Calculated properties

According to Boltzmann equation in r2SCAN+U, La4Cu3MoO12 (P21/m, No. 11) (remark: without scattering by spins) has a ratio of maximum to minimum directional lattice thermal conductivity at 300 K from the Boltzmann transport equation with r2SCAN+U of 1.54, a κ_lat along the lowest-conductivity axis (T = 300 K, BTE, r²SCAN+U) of 1.46 W/m-K and an average lattice thermal conductivity at 300 K (r2SCAN+U) of 1.79 W/m-K.
At the r2SCAN level, Ca2Pd2Cu (Immm, No. 71) shows a net spin moment of 0.00 Bohr magnetons per atom.
According to r2SCAN, Ti3PtN (R-3c) has a net spin moment of 0.00 Bohr magnetons per atom.
At the r2SCAN+rVV10 level, AgCuZrTe3 (C2/m, No. 12) shows a ρ of 6.73 g/cm^3, a decomposition energy (negative if stable) of -6 meV per atom and a cohesive energy per atom of 4.05 eV atom⁻¹.
According to r2SCAN, FeZn7 (Fm-3m, No. 225) has a theoretical E_gap of 0.00 eV.
According to r2SCAN, HfS2 (P-3m1) has a theoretical minimum direct band gap of 2.29 eV and a theoretical Eg (with SOC) of 1.51 eV. In the lab, it shows a band gap of 2.06 eV (20 K, transmittance and thermoreflectance).
At the r2SCAN+rVV10 level, Pr4InTe3 (Pm-3m, No. 221) shows a ρ of 6.72 g/cm^3 and a density of states at the Fermi energy of 0.32 per eV per atom.
According to r2SCAN+DMFT at 600 K with a fixed double counting, Mn3Fe2Si3 (P63/mcm) has a T_vis of a 10 nm metal film from DMFT of 30 %, a paramagnetic gap from the DMFT optics calculation of 0.0 eV, a DMFT optical spectral weight below 0.5 eV relative to band theory of 104 %, a DMFT absorption coefficient at 5000 nm of 22.9 per μm, a DMFT reflectance at 5000 nm of 81 % and a solar absorptance αs of a planar surface (DMFT) of 48 %.
At the r2SCAN level, Be2SnSiAs4 (I-4) shows a κ_lat along the a axis at 300 K from the phonon Boltzmann equation in r2SCAN of 37.08 W/m-K, a component of the lattice thermal conductivity tensor along b at 300 K (DFT-r2SCAN, BTE) of 37.08 W/m-K, a lattice thermal conductivity along [001] at 300 K obtained by solving the BTE with r2SCAN force constants of 30.08 W/m-K, a mean free path above which phonons carry half of the heat at 300 K (Boltzmann transport, r²SCAN) of 331.6 nm, an average lattice thermal conductivity κL at 300 K without isotope scattering (Boltzmann transport equation, r2SCAN) of 36.83 W/m-K and a Γ_4ph/Γ_total of heat-carrying phonons at 300 K (r2SCAN, BTE) of 6.3 %.
At the r2SCAN+rVV10 level, Hf5Bi4 (P63/mcm) shows a rigidity modulus of 37 GPa and a Young's modulus of 98 GPa.
According to r2SCAN, VSCl (C2/m, No. 12) has a ρ of 3.10 g/cm^3, a decomposition energy (negative if stable) of -6 meV per atom and a cohesive energy per atom of 4.40 eV atom⁻¹.
According to r2SCAN+rVV10, the (103) surface of ZnIn2SnSb4 (I-42m) has a surface energy σ of 0.67 J/m2.